Simulation summary

At the HSE level, MgTl2SiSe4 in I-42m, no. 121 (-1% (001) biaxial strain) shows a volume of 26.8 Å³/atom.
At the r²SCAN+D3(BJ) level, TiSiC2 in R3m, no. 160 (+2% (0001) biaxial strain) shows a volume of 11.9 Å³/atom.
At the r²SCAN level, KScS2 in P-3m1, no. 164 shows a volume of 23.3 Å³/atom. When KScS2 (R-3m) is measured, the volume is 22.76 Å³/atom (292 K, diffraction).
According to r²SCANh, Hg3ZnSe4 in R3m, no. 160 (-1% (11-20) biaxial strain) has a volume of 27.3 Å³/atom.
According to GGA-PBEsol, Ca3Zn3BiSb2H3 in R3, no. 146 has a volume of 19.3 Å³/atom.
According to r²SCAN, Ta2PdSb3 in P-4m2, no. 115 has a volume of 20.4 Å³/atom.
According to MACE-MPA-0 (machine-learned potential), HfTi3Ga2 in P-3m1, no. 164 has a volume of 17.0 Å³/atom.
At the r²SCAN level, ScZr2NbO8 in I-4, no. 82 shows a volume of 11.1 Å³/atom.
At the MACE-MPA-0 (machine-learned potential) level, PbSn5Se6 in C2/m, no. 12 shows a volume of 28.1 Å³/atom.
At the GGA-PBEsol level, Ta2Nb2CN in Imm2, no. 44 shows a volume of 13.6 Å³/atom.
At the BEEF-vdW level, HfMo5 in P4/mmm, no. 123 shows a volume of 16.7 Å³/atom.
According to HISS, rhombohedral nickel trifluoride in R-3c, no. 167 has a volume of 11.4 Å³/atom.
At the GGA-PBEsol level, KTl2TaO4 in Cm (-1% biaxial strain in the (001) plane) shows a volume of 20.7 Å³/atom.
According to r²SCAN+D4, AcCuOTe in P4/nmm has a volume of 21.5 Å³/atom.
According to GGA-PBEsol, HfCo2In in Fm-3m, no. 225 has a volume of 14.6 Å³/atom.
At the optB88-vdW level, Li6S2Se in I4/mmm (-1.5% biaxial strain in the (001) plane) shows a volume of 15.8 Å³/atom.
At the r²SCAN level, Ga4AsN3 in P-43m shows a volume of 13.9 Å³/atom.
At the MS-B86bl level, tetragonal strontium titanate shows a volume of 12.3 Å³/atom. When SrTiO3 (I4/mcm) is measured, the volume is 11.84 Å³/atom (diffraction).
At the r²SCAN level, Ti5Si in R32, no. 155 shows a volume of 16.2 Å³/atom.
At the GGA-PBEsol level, Cu6AsN in Fm-3m, no. 225 shows a volume of 17.7 Å³/atom.
According to GGA-PBEsol, La2CuGaAl6 in P4mm, no. 99 has a volume of 19.7 Å³/atom.
At the DFT-LDA level, ScNi2Si2 in I4/mmm, no. 139 shows a volume of 13.2 Å³/atom.
According to rMS-RPBEl, AlB5P5As in Pm (+2% uniaxial strain along [010]) has a volume of 13.7 Å³/atom.
According to GGA-PBEsol, RbLiTl2BrCl3 in Pm has a volume of 31.4 Å³/atom.